| formula | space group | case | experimental value | method | remark | result |
|---|---|---|---|---|---|---|
| InAlSe<sub>3</sub> | C2/m, #12 | - | - | mTASK | - | hole mass (harmonic mean over directions) 1.456 m_e |
| ordered Lu<sub>2</sub>Te<sub>2.5</sub>S<sub>0.5</sub> | Pm, #6 | - | - | DFT-r2SCAN | - | energy of formation -1.65 eV/atom |
| ordered In<sub>0.375</sub>Ga<sub>0.625</sub>As | P3m1, #156 | - | - | DFT-r2SCAN | - | lowest optical phonon at the zone centre (negative if imaginary) 26.19 cm⁻¹; mean lattice thermal conductivity at 300 K 15.52 W/(m K); lattice thermal conductivity across the c axis at 300 K 17.85 W/(m K); lattice thermal conductivity along the c axis at 300 K 10.85 W/(m K); mean lattice thermal conductivity at 300 K with a single isotope of each element 15.68 W/(m K) |
| Al<sub>6</sub>As<sub>5</sub>Sb | P-4m2, #115 | - | - | TASK | doubtful | mean electron mass 0.30 m_e |
| ordered Ba<sub>0.5</sub>Sr<sub>0.5</sub>Cu<sub>2</sub> | P6/mmm, #191 | - | - | DFT-PBEsol | - | density of states within about 0.2 eV of the Fermi level 0.445 states/eV per atom; shear modulus (Hill average) 23.30 GPa; Young's modulus (Hill average) 60.38 GPa; elastic constant C11 87.94 GPa; elastic constant C12 43.29 GPa; elastic constant C13 31.33 GPa |
| Zr6C2B | P-31m | - | - | MACE-MPA-0 (machine-learned potential) | - | shear modulus (Hill average) 46.59 GPa; Young's modulus (Hill average) 120.9 GPa; elastic constant C11 222.2 GPa; elastic constant C12 66.72 GPa; elastic constant C13 51.65 GPa; elastic constant C33 138.9 GPa |
| Ca<sub>4</sub>N<sub>2</sub>ClI | R-3m, #166 | (11-20) biaxial strain, ε<sub>∥</sub> = +2.4%, ε<sub>⊥</sub> = 0 | - | DFT-HSE06 | - | mean distance to the nearest neighbour 2.657 Å; shortest distance from Cl to its first shell of neighbours 3.042 Å; longest distance from Cl to its first shell of neighbours 3.063 Å |
| Ta2Ru | I4/mcm | - | - | DFT-PBEsol | - | density of states within about 0.2 eV of the Fermi level 0.984 states/eV per atom; Drude plasma energy (mean over directions) 3.361 eV; Drude plasma energy (in the basal plane) 3.178 eV; Drude plasma energy (along c) 3.700 eV; resistivity times mean free path, ρλ (mean over directions) 13.40 10⁻¹⁶ Ω m²; resistivity times mean free path, ρλ (in the basal plane) 14.28 10⁻¹⁶ Ω m² |
| PtS<sub>2</sub>Cl<sub>2</sub> | C2/m, #12 | uniaxial strain ε = +2.4% along [010] | - | r2SCAN+D3(BJ) | - | volume 20.9 Å³/atom |
| HfTi2Zn | P4/mmm | - | - | DFT-HSE06 | - | volume 17.4 Å³/atom |
| Mn<sub>2</sub>PtGe | P4/mmm, #123 | uniaxial strain ε = -1.2% along [100] | - | SevenNet-0 (machine-learned potential) | - | volume 14.7 Å³/atom |
| ZnPSe | Pmn2<sub>1</sub>, #31 | fixed CoPSe cell | - | vdW-DF2 | - | density of states within about 0.2 eV of the Fermi level 0.375 states/eV per atom |
| fluorite-type LuH<sub>2</sub> | Fm-3m, #225 | strained +4.5% in shear between [001] and [110] | unstrained LuH2 (Fm-3m): highest zone-centre phonon = 1200 cm⁻¹ (powder, Raman spectroscopy) | HISS | without LO-TO splitting | top optical phonon 1268 cm-1 |
| IrGaGe | F-43m, #216 | - | - | DFT-PBEsol | without LO-TO splitting | top optical phonon 177 cm-1 |
| ScY<sub>3</sub>Ga<sub>2</sub>N<sub>6</sub> | P3m1, #156 | - | - | DFT-HSE06 | without LO-TO splitting | top optical phonon 702 cm-1 |
| W<sub>2</sub>IrNiCu<sub>2</sub>Al<sub>2</sub> | P-4m2, #115 | - | - | BLYP | - | density of states within about 0.2 eV of the Fermi level 0.790 states/eV per atom |
| Na<sub>2</sub>ScSbSe<sub>4</sub> | P2/m, #10 | - | - | DFT-PBEsol | doubtful | mean electron mass 0.21 m_e |
| CuF<sub>3</sub> | C2/m, #12 | ε<sub>biax</sub> = -0.8% in the (001) plane | - | rVV10 | - | calculated band gap 0.74 eV |
| TiVWCo | Imm2 | - | - | HSEsol | - | calculated band gap 0.00 eV |
| MgZn<sub>2</sub>CdTe<sub>4</sub> | Pm, #6 | - | - | DFT-PBEsol | - | energy of formation -0.48 eV/atom |
| V<sub>3</sub>WGa<sub>2</sub>C<sub>2</sub> | P3m1, #156 | - | - | r2SCAN+SOC | - | density of states within about 0.2 eV of the Fermi level 0.534 states/eV per atom |
| KNaZrCl6 | I-4 | - | - | DFT (LDA) | - | hole mass (harmonic mean over directions) 1.234 m_e; highest zone-centre vibration of the computed cell 341.3 cm⁻¹ |
| ScAlO3 | P21/m | - | ScAlO3 (Pnma): volume = 9.30 Å³/atom (293 K, diffraction) | DFT-r2SCAN | - | volume 11.8 Å³/atom |
| KNaBa<sub>2</sub>Br<sub>6</sub> | R3, #146 | - | - | DFT-r2SCAN | - | lowest optical phonon at the zone centre (negative if imaginary) 40.62 cm⁻¹; mean electronic relative permittivity 2.666; long-wavelength refractive index (mean over directions) 1.633; birefringence (extraordinary less ordinary index) -0.009 |
| InGaAlN<sub>3</sub> | P3m1, #156 | - | - | PET-OMat-S (machine-learned potential) | - | volume 12.8 Å³/atom |
| VCoGe | F-43m | - | - | B3PW91 | - | calculated band gap 2.04 eV |
| AlB<sub>2</sub>P<sub>3</sub> | P3m1, #156 | under an applied pressure of 8 GPa | - | DFT-PBEsol | - | volume 13.3 Å³/atom |
| Ca<sub>2</sub>AuAl<sub>7</sub> | P4mm, #99 | - | - | DFT-PBEsol | - | lowest optical phonon at the zone centre (negative if imaginary) 74.70 cm⁻¹; resistivity from phonons at 300 K (in the basal plane) 10.21 μΩ cm; resistivity from phonons at 300 K (along c) 106.5 μΩ cm; electron-phonon coupling constant λ 0.227; electrons' mean free path at 300 K 16.56 nm |
| Al<sub>6</sub>Pb<sub>5</sub> | R-3c, #167 | - | - | DFT-r2SCAN | - | lowest optical phonon at the zone centre (negative if imaginary) 19.88 cm⁻¹ |
| YNi<sub>2</sub>Si<sub>2</sub> | I4/mmm, #139 | - | - | PBEsol+DMFT | - | largest lasting moment of a d shell in the paramagnet 0.062 μB; largest instantaneous moment of a d shell 0.985 μB; mass enhancement of the quasiparticles 1.174 |
| TiAl3-type VPd<sub>3</sub> | - | ε<sub>biax</sub> = +2% in the (001) plane | unstrained VPd3 (I4/mmm): volume = 14.34 Å³/atom (diffraction) | DFT-PBEsol | - | volume 14.3 Å³/atom |
| SrAuCuGe2 | I-4m2 | +0.75% biaxial strain in the (001) plane | - | DFT-PBEsol | without LO-TO splitting | top optical phonon 216 cm-1 |